First-principles data

Compound, Symmetry, System, measured, Method, Cell volume per atom [Å^3/atom]
TaW3S8, Pmm2, -2% biaxial strain in the (010) plane, -, rev-vdW-DF2, 17.6
purple plague (AuAl2), Fm-3m, +0.5% uniaxial strain along [111], unstrained AuAl2 (Fm-3m): volume 18.00 Å³/atom (diffraction), optB88-vdW, 19.1
KLiTa2O6, R3, -0.75% biaxial strain in the (0001) plane, -, r2SCAN, 12.2
Cr3O12Sr4W, P4/mmm, -, -, PBE+U, 12.3
NbO6Pb2Ti, P4/mmm, -, -, SevenNet-0 (machine-learned potential), 13.2
In4Ga2As3Sb3, Amm2, -, -, PBEsol, 23.9
27R-silicon carbide, -, -1.6% uniaxial strain parallel to [1-100], "unstrained SiC (27-layer polytype, R3m): volume 10.34 Å³/atom (diffraction)", PBEsol, 10.2
gamma-CuTi, -, -, volume 14.22 Å³/atom (diffraction), PBEsol, 13.9
ordered Cd0.5Zn0.5Se, Cm, -, -, PBEsol, 25.2
Ti2VC3, Immm, -, -, PBEsol, 9.5
CaInP2Rb, P-4m2, +2.4% equibiaxial strain in (001), -, PBEsol, 34.4
theta-CuGa2, P4/mmm, -0.75% equibiaxial strain in (001), unstrained CuGa2 (P4/mmm): volume 15.59 Å³/atom (diffraction), PBEsol, 14.9
rock-salt zirconium monophosphide, -, pressure: 7.5 GPa, ZrP (Fm-3m) at ambient pressure: volume 18.30 Å³/atom (diffraction), LAK, 18.0
CuPt-ordered In0.5Ga0.5Sb, -, pressure: 4 GPa, -, PBE, 31.1
ordered Sn0.5Si0.5O2, Cmmm, -, -, PET-MAD-S 1.6 (machine-learned potential), 9.9
CsInSeTe, Fmmm, -, -, PBEsol, 35.4